Formula	Symmetry	System	observed	Functional	Remark	Result
zinc-blende AlN	-	+0.75% biaxial strain parallel to (111)	AlN (F-43m): smallest direct gap 5.93 eV (film, spectroscopic ellipsometry)	HSE06@PBE	-	calculated direct band gap 5.329 eV
cubic ruthenium lead tantalum oxide RuPb₂TaO₆	Fm-3m	-1% biaxial strain parallel to (111)	-	DFT-PBE	-	total magnetic moment per atom 0.1 μB/atom
cubic zinc tantalum oxide Zn₂Ta₂O₇	Fd-3m	-	-	DFT-PBE	-	V/N 12 Å^3/atom
trigonal CdS₂TeZn₂	P3m1	-	-	Stillinger-Weber (force field)	-	V/N 24 Å^3/atom
SnSi4Ge5	R3m	+0.8% uniaxial strain along [0001]	-	GFN1-xTB (tight binding)	doubtful: so small a gap may close between the k-points	calculated band gap E_g 0.1 eV
hexagonal Sc-Ti-Sn compound ScTi₆Sn₆	P6/mmm	-	-	SevenNet-0 (machine-learned potential)	-	ΔE_f -0.5 eV atom⁻¹
GeSb2SeTe3	-	sheet	-	DFT-PBEsol	-	wavenumber of the lowest-lying optical phonon at the Brillouin zone centre (negative if imaginary) 40.32 cm^-1
NbCoAl	Amm2	-1% uniaxial strain along [010]	-	PET-OMat-S (machine-learned potential)	-	V/N 14 Å^3/atom